HSE06 gives Au substituting for Ag (site 1 of 3) in Ag5Cu4 (space group R3) (20% Au) a near-Fermi-level density of states (DOS, window half-width ≈ 0.4 eV) of 0.236 states/eV per atom.
AM05 predicts that a neutral N interstitial (N_i) in intermetallic HfWZn4 (space group F-43m) (cell size N_atoms = 24) has a near-Fermi-level density of states (DOS, window half-width ≈ 0.4 eV) of 0.426 states/eV per atom.
r2SCAN gives the (110) surface plane of intermetallic Mo4Rh5Zn (space group P4/mmm) (5.8 Å thick film) a vacuum work function of 4.6 eV.
LDA gives intermetallic Fe2NiPt (space group P4/mmm) a near-Fermi-level density of states (DOS, window half-width ≈ 0.4 eV) of 0.876 states/eV per atom, a spin polarisation in the vicinity of the Fermi level of -20.95 % and a largest on-site spin moment of 2.694 Bohr magnetons.
HISS+SOC gives a (100) surface slab of yttrium iridium silicide (Y2IrSi2) (thickness ≈ 13 Å, indices referred to the ordered cell, Sc substituted for the outermost Y) a vacuum work function of 4.0 eV.
r2SCAN+SOC predicts that Ti substituting for Zr (next to 8 In, 1 Mg and 3 Zr) in MgZr5In6 (space group P-1) (1 in 10) (remark: doubtful: it includes the strain energy of another functional's geometry) has a substitution energy of 0.4 eV.
r2SCAN+rVV10 gives substitutional Ti on the Sc site (Ti_Sc) (site 1 of 2) in scandium sulfide (Sc2S3) (space group Fddd) (1 out of 16) a total spin magnetic moment of the cell of 1 Bohr magnetons and a largest on-site spin moment of 0.710 Bohr magnetons.
LDA+U predicts that substitutional O on the N site (O_N) (next to 5 Sc and 1 Ti) in scandium titanium nitride (Sc3TiN4) (space group Cmmm) (1 out of 16) has a near-Fermi-level density of states (DOS, window half-width ≈ 0.4 eV) of 0.208 states/eV per atom.
r2SCAN+SOC predicts that substitutional Ca on the Mg site (Ca_Mg) in intermetallic MgZr4Cu (space group P4/mmm) (1 out of 4) has a substitution energy of 1.0 eV.
GAM gives Co substituting for Nb in A15 Nb3Sn (space group Pm-3n) (1 in 24) a near-Fermi-level density of states (DOS, window half-width ≈ 0.4 eV) of 1.029 states/eV per atom.
r2SCAN-L gives substitutional vanadium on the Zr site in zirconium zinc nitride (Zr3Zn3N) (space group Fd-3m) (1 out of 12) (remark: doubtful: it includes the strain energy of another functional's geometry) a substitution energy of 1.0 eV.
sX-LDA gives the (010) surface of Pb4SSeTe2 (space group Cm) (11.0 Å film) an electron affinity of 4.2 eV.
r2SCAN+D4+SOC gives Sb2SeTe2 (space group P-1) (remark: doubtful: it includes the strain energy of another functional's geometry) a formation energy from the elements of -0.2 eV per atom.
r2SCAN predicts that Ni3Si4 (space group R-3m) has a near-Fermi-level density of states (DOS, window half-width ≈ 0.2 eV) of 0.299 states/eV per atom.
HSE06 predicts that a neutral Rh-on-Mo antisite in MgMoRh2 (space group P4/mmm) (32-atom cell, from the pure elements) (remark: doubtful: it includes the strain energy of another functional's geometry) has a defect formation enthalpy ΔHf of -0.1 eV.
r2SCAN+D3(BJ) predicts that Ta substituting for Hf in MgV2HfO6 (space group R3) (1 in 4) has a total spin magnetic moment of the cell of 17 Bohr magnetons and a largest on-site spin moment of 1.789 Bohr magnetons.
r2SCAN predicts that the (0001) surface of 9R Li (space group R-3m) (14.9 Å film) has a vacuum work function of 3.3 eV. As measured, Li (phase not stated) has a work function of 2.9 eV (polycrystal, flagged as not well substantiated, field emission).
HSE06 predicts that tin nitride (SnN2) (space group Pa-3) has an a-axis lattice constant of 5.060 angstrom, a density ρ of 7.523 g/cm³, an average nearest-neighbour interatomic distance of 1.707 angstrom and a minimum nearest-neighbour distance of 1.466 angstrom. When it is measured, a = 5.068 Å.
r2SCAN gives lanthanum ruthenium cobalt boride (LaRuCoB2) (space group I-4m2) a near-Fermi-level density of states (DOS, window half-width ≈ 0.2 eV) of 0.294 states/eV per atom.
PET-OMat-S (machine-learned potential) predicts that niobium rhenium tungsten selenide (Nb2ReWSe8) (space group Cm) (remark: doubtful: it includes the strain energy of another functional's geometry) has an enthalpy of mixing ΔH_mix from the Pm end members NbReSe4 and NbWSe4 of -13.25 meV/atom.
r2SCAN gives the (101) surface plane of LaOBr (space group P4/nmm) (14.3 Å thick film) an average nearest-neighbour interatomic distance of 2.625 angstrom, a vertical distance between the film's topmost and bottommost nuclei of 13.32 angstrom and a minimum nearest-neighbour distance of 2.197 angstrom.
LDA predicts that B2 ScCo has a largest on-site spin moment of 0.000 Bohr magnetons.
r2SCAN predicts that a neutral Rh-on-Ga antisite (Rh_Ga) in intermetallic RhPt2Ga2 (space group P-3m1) (cell size N_atoms = 45) has a near-Fermi-level density of states (DOS, window half-width ≈ 0.4 eV) of 0.371 states/eV per atom.
PBEsol predicts that a neutral Se vacancy (V_Se) (4-fold site) in a sheet of scandium selenide (ScSe2) (cell size N_atoms = 36) has a VBM depth below vacuum of 5.9 eV.
SevenNet-l3i5 (machine-learned potential) gives a neutral Ir vacancy in Fe3Ir (space group Fm-3m) (32-atom cell, Ir-rich) a defect formation enthalpy ΔHf of 1.6 eV.
PBEsol predicts that the (11-20) surface of Pt2NiAgAl6 (space group P3m1) (4.2 Å film) (remark: doubtful) has a near-Fermi-level density of states (DOS, window half-width ≈ 0.2 eV) of 0.487 states/eV per atom.
HSE12s gives intermetallic Hf3Zr3GaBi2 (space group P-62m) a near-Fermi-level density of states (DOS, window half-width ≈ 0.4 eV) of 0.328 states/eV per atom and an enthalpy of mixing ΔH_mix from the P-62m end members Hf6GaBi2 and Zr6GaBi2 of -41.40 meV/atom.
r2SCAN predicts that the (11-20) surface plane of CuPt-ordered Ga2PAs (7.8 Å thick film) has an average nearest-neighbour interatomic distance of 2.358 angstrom, a vertical distance between the film's topmost and bottommost nuclei of 6.556 angstrom and a minimum nearest-neighbour distance of 2.322 angstrom.
N12 predicts that the (11-20) surface of TlGeSbBr6 (space group P312) (7.1 Å film) has an electron affinity of 3.5 eV.
r2SCAN+D3(BJ)-ATM gives Ca substituting for Na (next to 4 F and 2 H) in Na4HF3 (space group Pm-3m) (1 in 16) a substitution energy of 1.7 eV.
SCAN+rVV10 predicts that the (11-20) surface plane of lithium magnesium zinc nitride (Li2MgZnN2) (space group R3m) (5.2 Å thick film) has a VBM depth below vacuum of 4.0 eV.
r2SCAN predicts that the (110) surface plane of intermetallic MoCu5 (space group P4/mmm) (7.2 Å thick film) has an average nearest-neighbour interatomic distance of 2.470 angstrom, a vertical distance between the film's topmost and bottommost nuclei of 5.369 angstrom and a minimum nearest-neighbour distance of 2.418 angstrom.